DFT results

| compound | space group | case | method | remark | result | experiment |
|---|---|---|---|---|---|---|
| MoTaTi<sub>2</sub>C<sub>3</sub> | P-1 | - | r2SCAN | - | volumetric mass density 8.248 g/cc; average nearest-neighbor distance 2.106 Å; a-axis length 5.327 Å; cell parameter along the b axis 6.151 Å; length of lattice vector c 6.155 Å; average distance between Ta and its 5 nearest neighbours 2.180 Å | - |
| Al<sub>7</sub>Ag<sub>5</sub>Sr | Cm | neutral hydrogen interstitial, 26-atom cell | HSE06 | - | mean density of states in a window of roughly ±0.4 eV centred on E<sub>F</sub> 0.211 states/eV per atom | - |
| SrMgHfPt2 | I-4m2 | - | PET-OMAD-S (machine-learned potential) | - | elastic constant C<sub>44</sub> 28.47 GPa; VRH Poisson's ratio 0.348; polycrystalline longitudinal sound velocity 3.592 km/s; v<sub>t</sub> (polycrystal) 1.736 km/s; Θ<sub>D</sub> (elastic) 207.5 K | - |
| Ga<sub>2</sub>Rh<sub>2</sub>Y | Cmme | - | PBEsol | - | mean density of states in a window of roughly ±0.4 eV centred on E<sub>F</sub> 0.509 states/eV per atom | - |
| V<sub>2</sub>Ti<sub>3</sub>C<sub>5</sub> | - | slab model of the (010) surface, about 8 Å thick, with Cr for the outermost Ti | PBEsol | - | net spin moment 0.05 μ_B/atom | - |
| ordered Ba<sub>0.0625</sub>Sr<sub>0.9375</sub> | P4/mmm | neutral vacancy on the strontium sublattice (site 6 of 7), 32-atom cell | PBEsol | - | mean density of states in a window of roughly ±0.4 eV centred on E<sub>F</sub> 1.402 states/eV per atom | - |
| OsYRa<sub>2</sub>O<sub>6</sub> | Fm-3m | substitutional potassium impurity at the radium site, 1 in 8 | r2SCAN | not the ground state; doubtful | substitution energy 2.85 eV | - |
| IrNb(001) slab | P2<sub>1</sub>/m | 19.5 Å film | optPBE-vdW | doubtful: it includes the strain energy of another functional's geometry | E<sub>surf</sub> 2.32 J m⁻² | - |
| Mg8Ag6AlGa | I4/mmm | - | MS1 | doubtful: it includes the strain energy of another functional's geometry | ΔH<sub>f</sub> -0.25 eV/atom | - |
| Ga2PAs | P21/m | (010) surface, 17.6 Å film | MS-B86bl | doubtful: it includes the strain energy of another functional's geometry | E<sub>surf</sub> 0.69 J m⁻² | - |
| Al<sub>2</sub>Ag<sub>2</sub>La(100) slab | P4/nmm | 6.6 Å film | r2SCAN+D3(BJ)-ATM | - | E<sub>surf</sub> 1.36 J m⁻² | - |
| CuAsSe<sub>2</sub> | Pnma | - | HSE06+D3(BJ) | - | calculated direct gap E<sub>g</sub>,dir 0.977 eV | - |
| HfLi<sub>2</sub>TeO<sub>6</sub> | R3 | substitutional phosphorus impurity at the oxygen site (4-fold site), 1 in 24 | EV93 | - | net spin magnetic moment per cell 0.999 Bohr magnetons; maximum spin magnetic moment on a single atom 0.362 Bohr magnetons | - |
| ordered Hg<sub>0.6</sub>Zn<sub>0.4</sub>Te(11-20) slab | R3m | 4.5 Å film | HSE06 | - | electron affinity 3.29 eV | - |
| B3 aluminum arsenide(110) slab | - | 4.0 Å film | PBEsol | - | E<sub>surf</sub> 0.67 J m⁻² | - |
| Cu2SiS3 | Cmc21 | Br substituting for S (next to 3 Cu and 1 Si), 1 in 18 | HSE06 | - | calculated widest gap in the density of states around E<sub>F</sub> 0.956 eV; calculated energy gap between occupied and unoccupied states 0.956 eV; net spin magnetic moment per cell 1 Bohr magnetons; maximum spin magnetic moment on a single atom 0.202 Bohr magnetons | undoped Cu2SiS3 (Cc): band gap 2.56 eV (powder) |
| Ti<sub>3</sub>Te<sub>4</sub>(110) slab | C2/m | 7.1 Å film | r2SCAN | - | electron affinity 4.59 eV | - |
| Sn<sub>3</sub>Ta<sub>2</sub>SSe<sub>9</sub> | P1 | neutral vacancy on the selenium sublattice (site 9 of 9), 30-atom cell, from the pure elements | PET-MAD-S 1.6+D3(BJ) (machine-learned potential) | - | formation energy E<sub>f</sub> 1.63 eV | - |
| EuZnSbF | - | (100) film, about 8 Å thick | HSEsol | doubtful: this k-mesh is coarse for a metal | ionisation energy 3.42 eV | - |
| α-nickel molybdate | C2/m | substitutional gallium impurity at the nickel site (site 1 of 2), 1 in 4 | r2SCAN | - | a-axis length 9.527 Å; cell parameter along the b axis 8.683 Å; length of lattice vector c 7.686 Å; doped-site bond distance d<sub>avg</sub>, averaged over the 6 nearest neighbours 1.981 Å; relative change in volume per atom -0.372 % | - |
| ZnCd<sub>2</sub>Se<sub>3</sub>(10-10) slab | P31m | 18.8 Å film | r2SCAN | - | calculated direct gap E<sub>g</sub>,dir 1.638 eV | bulk ZnCd2Se3 (alloy, P63mc): band gap 1.99 eV (295 K, photoluminescence) |
| Al<sub>5</sub>Ti<sub>2</sub>Zr | C2/m | neutral aluminum antisite on the titanium site, 32-atom cell | PBEsol+DMFT | - | largest paramagnetic-state d-shell local moment at long times 0.264 Bohr magnetons; maximum instantaneous local moment of a d shell 1.655 Bohr magnetons | - |
| GeTe (germanium monotelluride) | - | slab model of the (100) surface, about 12 Å thick | MS2 | - | calculated direct gap E<sub>g</sub>,dir 0.492 eV | - |
| Ga<sub>4</sub>Zn<sub>3</sub>PtLa<sub>2</sub> | P-4m2 | neutral vacancy on the platinum sublattice, 40-atom cell | HSE06 | - | mean density of states in a window of roughly ±0.4 eV centred on E<sub>F</sub> 0.348 states/eV per atom | - |